Calculated properties

With DFT-r2SCAN, we obtain for RbP3O8 in Pc, no. 7 a mean atomic volume of 18.0 Å3/atom.

Calculations on CuGaCr4S8 in F-43m, no. 216 with DFT-r2SCAN yield a mean atomic volume of 17.6 Å3/atom.

Calculations on Mg2GeO4 in Fd-3m with r2SCAN+rVV10 yield a mean atomic volume of 9.9 Å3/atom. In the lab, it shows a volume of 10.01 Å³/atom (diffraction).

With DFT-r2SCAN, we obtain for La4Rh3Si in Pmm2, no. 25 a mean atomic volume of 24.4 Å3/atom.

With DFT-r2SCAN, we obtain for Zn2GeO4 in Pnma a mean atomic volume of 13.1 Å3/atom. Experiment gives Zn2GeO4 (R-3) a volume of 13.41 Å³/atom (diffraction).

With DFT-r2SCAN, we obtain for MgZn2-type ScRu2 a mean atomic volume of 16.1 Å3/atom.

Calculations on Pr2W3O12 in C2/c, no. 15 with DFT-r2SCAN yield a mean atomic volume of 14.9 Å3/atom.

With DFT-r2SCAN, we obtain for Au2Al2Sn in P-3m1, no. 164 a mean atomic volume of 20.4 Å3/atom.

With DFT-r2SCAN, we obtain for alpha-Zn2V2O7 in C2/c, no. 15 a mean atomic volume of 13.2 Å3/atom. In the lab, Zn2V2O7 (C2/m) shows a volume of 12.71 Å³/atom (diffraction).

Calculations on MgV2O5 in Cmcm, no. 63 with DFT-r2SCAN yield a mean atomic volume of 12.6 Å3/atom.

With r2SCAN+rVV10, we obtain for Hg2Ir2O7 in Fd-3m, no. 227 a mean atomic volume of 12.0 Å3/atom.

With DFT-r2SCAN, we obtain for Sm3Ni3Sb4 in I-43d a mean atomic volume of 21.9 Å3/atom.